r2SCAN predicts that BaEuSiO4 (space group Pnma, #62) has a V/N of 16 Å3/atom. r2SCAN predicts that CsTlO2 (space group I4/mcm, #140) has a V/N of 23 Å3/atom. DD-r2SCANH with spin-orbit coupling gives scheelite SrWO4 a lowest direct band-to-band transition energy minus band gap in DD-r2SCANH of 0.00 eV. r2SCAN gives CsGa2F7 (space group P4/mmm) a V/N of 15 Å3/atom. r2SCAN with spin-orbit coupling predicts that Pb2IBr2Cl (space group Pmc21, #26) has a r2SCAN Rashba coefficient αR at the CBM of 0.49 eV Å, a uniaxial spin fraction at the CB edge (r2SCAN) of 77 %, an overall single-axis fraction of the CBM spin texture (r2SCAN) of 77 % and a valley splitting Δv of the valence band edge at the r²SCAN level of 0.000 meV. r2SCAN+rVV10 gives IrAsSe (space group Pmn21, #31) a magnetization M of 0.0 μ_B/atom. PBEsol gives RaGaReN4 (space group I-4, #82) a crystal density of 6.91 g/cm3. r2SCAN predicts that SbBO4 (space group I41/amd, #141) has an enthalpy of formation of -1.8 eV/atom. r2SCAN+rVV10 gives zinc blende ZnTe an effective mass of electrons of 0.12 m_e. In the lab, ZnTe (F-43m) shows an electron mass of 0.122 m_e (cubic). r2SCAN gives KSrSb (space group Pnma, #62) a crystal density of 3.43 g/cm3, an energy relative to competing phases of -45 meV atom⁻¹ and an E_coh of 2.72 eV/atom. r2SCAN predicts that RaPt2O4 (space group I41/a, #88) has a largest atomic magnetic moment of 0.19 μB, a magnetization of 0.00 T, a modulus of the electron spin polarization P(EF) of 0.0 % and a lowest energy among non-FM spin configurations, referenced to FM of -5 meV per magnetic atom. r2SCAN gives Li2NiP2 (space group Immm, #71) an enthalpy of formation of -0.6 eV/atom. r2SCAN+U+rVV10 predicts that AuCrO2 (space group P63/mmc, #194) has a V/N of 12 Å3/atom. r2SCAN predicts that BaPd2Ge (space group P63/mmc, #194) has a V/N of 24 Å3/atom. r2SCAN gives Cs2Cu2SnS4 (space group Fddd, #70) a calculated energy band gap of 2.0 eV. r2SCAN with independent particles and HSE06's gap, at 589 nm gives KSbO2 (space group C2/c, #15) (gap: HSE06, wavelength: 589, thickness: 500) a real part of the refractive index at 589 nm (provided the direct gap exceeds the photon energy) of 2.02 and a birefringence at 589 nm (if below the direct band gap) of 0.219. r2SCAN gives LiPd (space group Fd-3m, #227) a V/N of 14 Å3/atom. In experiments on LiPd (P-6m2), the volume is 13.70 Å³/atom (diffraction). a calculation of effective masses (r2SCAN on HSE06+D3's structure, without spin-orbit coupling) gives Cu3Ga3Te2I8 (space group C222, #21) an avg. mh* of 1.12 m_e, a DOS effective mass of electrons mde of 0.41 m_e, an effective electron mass mn* in the direction of lowest mass of 0.35 m_e, a m*e along the heaviest axis of 0.65 m_e, an energy separation to the next conduction band at the CBM of 0.21 eV and a DOS effective mass md* for holes of 2.74 m_e. r2SCAN gives half-Heusler MgNiSb a second-largest principal plasma energy ħω_p as a fraction of the largest of 1 and an a* minus b* in the CIE L*a*b* colour space of 57. optB86b-vdW gives CsNbB2O6 (space group Cm, #8) a magnetization M of 0.0 μ_B/atom. r2SCAN, for the best-conducting or the mean polarisation predicts that CaPt2Ga2 (space group I4/mmm, #139) has a lowest plasmon resonance energy (max-conductivity or avg. polarization) of 13.21 eV. r2SCAN+D4 gives BiAlTe (space group P3m1, #156) a crystal density of 5.80 g/cm3. r2SCAN+rVV10 gives MgNbC2O5 (space group C2/m, #12) a static dielectric constant κ of 30. r2SCAN predicts that 3R-AgFeO2 has an effective hole mass mh* along the direction of largest mass of 1.81 m_e, a VB1–VB2 splitting at the VBM of 0.38 eV, a minimum CB to CB+1 separation ΔE_min around the CBM of 0.10 eV and a smallest separation ΔE_min to the next band for near-edge hole states of 0.00 eV. r2SCAN predicts that Cs2TeO3 (space group P321, #150) (remark: without LO-TO splitting) has a top zone-centre optical mode of 764 cm-1. PBE+U gives Li2CoF4 (space group C2/m, #12) a crystal density of 2.94 g/cm3. the Wannier-Mott model (on r2SCAN's masses and permittivity) gives K4HgAs2 (space group R-3m, #166) a Wannier exciton Bohr radius aX of 9.7 Å and an exciton binding energy Eb (Wannier–Mott model) of 0.161 eV. HSE06 gives LuSBr (space group Pmmn, #59) a calculated minimum direct band gap of 3.80 eV. r2SCAN predicts that ZrNiGe (space group Pnma) has a crystal density of 7.93 g/cm3, an energy relative to competing phases of 33 meV atom⁻¹, an E_coh of 5.56 eV/atom and a Fermi-level density of states of 0.17 per eV per atom. r2SCAN gives CaPd2Au3 (space group P6/mmm, #191) a crystal density of 11.94 g/cm3, an energy relative to competing phases of 6 meV atom⁻¹, an E_coh of 3.92 eV/atom and a Fermi-level density of states of 0.26 per eV per atom. r2SCAN predicts that ScZrCd (space group I4mm, #107) has an enthalpy of formation of -0.2 eV/atom. rev-vdW-DF2 gives Se (space group C2/m, #12) a magnetization M of 0.0 μ_B/atom.